Calculated properties

r2SCAN+rVV10 run on Sr2Mg(BO3)2 in C2/m, No. 12 finished: shear modulus = 56 GPa, Young's modulus = 144 GPa
an optimally tuned hybrid with spin-orbit coupling run on Ga2SiTe in I-42d finished: calculated band gap = 1.27 eV
r2SCAN+rVV10 run on Fe3CoGa in R-3m, No. 166 finished: net magnetic moment = 1.84 μB per atom
DFT-r2SCAN run on Mn2Fe3Ga3 in C2/m, No. 12, (0 0 1) surface finished: surface energy = 1.48 J/m²
DFT-r2SCAN run on SrCu3Si2 in C2/m, No. 12 finished: bulk modulus = 90 GPa
the study of adsorption in HSE06+D4 (starting from r2SCAN's structures) run on Ru2Be2Ga in I4/mmm, No. 139, (0 0 1) surface finished: adsorption energy of H by HSE06+D4 = -0.895 eV
DFT-r2SCAN run on HfMo2 in P6_3/mmc, No. 194, (0001) surface finished: surface energy = 2.97 J/m²
r2SCAN+U ΔSCF, scaled to measurement run on Ni2In-type CaF2 in P63/mmc (remark: in a strongly distorted host) finished: estimated energy of Ce³⁺'s lowest 4f-5d absorption = 5.05 eV
r2SCAN+U+rVV10 run on Gd2NiO4 in I4/mmm, No. 139 finished: density = 8.53 g/cm³, energy above competing phases = 125 meV/atom
DFT-r2SCAN run on Cu3Pt3S8 in R-3m, No. 166 finished: net magnetic moment = 0.00 μB per atom
a learned potential, on slabs that it relaxed and DFT didn't run on orthorhombic bismuth metasilicate in Cmc2_1, No. 36 finished: mean surface energy of the equilibrium shape, from slabs that a learned potential relaxed and DFT didn't = 1.03 J/m², share of the equilibrium shape on its main form of face, from slabs that a learned potential relaxed and DFT didn't = 21 %, flatness of the equilibrium shape, from slabs that a learned potential relaxed and DFT didn't = 1.05, elongation of the equilibrium shape, from slabs that a learned potential relaxed and DFT didn't = 1.12, sphericity of the equilibrium shape, from slabs that a learned potential relaxed and DFT didn't = 0.96
DFT-r2SCAN run on Nb5Mo in P4/mmm, No. 123 finished: volume = 17.5 Å³ per atom
DFT-r2SCAN run on Ba4HfO6 in R-3c, (11-20) surface finished: surface energy = 0.66 J/m²
DFT-r2SCAN run on NaBa2O in Cmme, (001) surface finished: adsorption energy of whole NH3 in r2SCAN = -0.54 eV
DFT-r2SCAN run on TiRh3Zn2 in Cmmm finished: volume = 13.7 Å³ per atom
DFT-r2SCAN run on chalcopyrite CaGeN2, (1 0 1) surface finished: surface energy = 1.60 J/m²
G0W0 with spin-orbit coupling run on beta-magnesium molybdate finished: calculated band gap = 6.50 eV [measured: optical gap 4.97 eV (the energy at which the edge's Urbach tails converge, from 100 to 500 K, by optical absorption, on a single crystal)]
DD-r2SCANH with spin-orbit coupling run on lithium yttrium tungstate in P2/c, No. 13 finished: excess of the least direct gap over the band gap by DD-r2SCANH = 0.11 eV
DFT-r2SCAN run on K2ZnGeTe4 in I-42m, No. 121 finished: net magnetic moment = 0.00 μB per atom
DFT-r2SCAN run on MoNiB2 in Pnma, No. 62, (1 0 1) surface, non-spin-polarized finished: work function = 4.58 eV
DFT-r2SCAN run on potassium tantalate in Pnma, No. 62, (0 0 1) surface (remark: perhaps lowered by a distortion) finished: surface energy = 0.34 J/m²
DFT-HSE06 run on Mg2SnGeN4 in Pc finished: formation energy = -0.49 eV per atom
the study of a defect in DD-RSH-CAM (with r2SCAN+rVV10's lattice and size correction) run on Ba2SiTe4 in P21/m, interstitial Pd finished: defect's donor level by DD-RSH-CAM, below the conduction-band bottom = 1.87 eV, defect's deepest level by DD-RSH-CAM, from the nearer band edge = 0.29 eV
DFT-r2SCAN run on BiTiNbO6 in Pna21, (001) surface finished: surface energy = 0.75 J/m²